## rhombohedral Bi1 Ge1 Sb1 Te4 [R3m, no. 160]
rev-vdW-DF2 results
average volume per atom: 31.8 A^3/atom

## monoclinic Mg1 O3 Si1 [C2/m, no. 12]
rigid-ion Morse (force field) results
average volume per atom: 10.2 A^3/atom
experiment: Mg1 O3 Si1 (Pbca): volume = 10.41 Å³/atom (diffraction)

## W3MoSe4Te3S [Pm]
PBE+D3(BJ) results
average volume per atom: 21.2 A^3/atom

## tetragonal O4 Sn1 Ti1 [I4̄m2, no. 119]
PBE results
average volume per atom: 13.0 A^3/atom

## orthorhombic Ag2 Bi1 K4 Sb1 [Amm2, no. 38]
PET-MAD-S 1.6 (machine-learned potential) results
average volume per atom: 34.9 A^3/atom

## trigonal Ga2 La3 Sc1 Te9 [P31m, no. 157]
PBE+D3(BJ) results
average volume per atom: 35.7 A^3/atom

## zinc-blende GaAs [F-43m]
r2SCAN results
average volume per atom: 22.7 A^3/atom
experiment: volume = 22.59 Å³/atom (diffraction)

## monoclinic Al3 N5 Sc1 Y1 [Cm, no. 8]
PBEsol results
average volume per atom: 10.2 A^3/atom

## monoclinic Bi1 Sb1 Te3 [Cm, no. 8]
PBE+D3(BJ) results
average volume per atom: 32.6 A^3/atom

## beta-Si₃N₄
LDA results
average volume per atom: 10.3 A^3/atom
experiment: volume = 10.39 Å³/atom (200 K, diffraction)

## monoclinic Ca1 O6 V2 [C2/m, no. 12]
PET-MAD-S 1.6 (machine-learned potential) results
average volume per atom: 15.4 A^3/atom

## rutile SnO2 [P42/mnm]
LDA results
average volume per atom: 11.7 A^3/atom
experiment: volume = 11.92 Å³/atom (diffraction)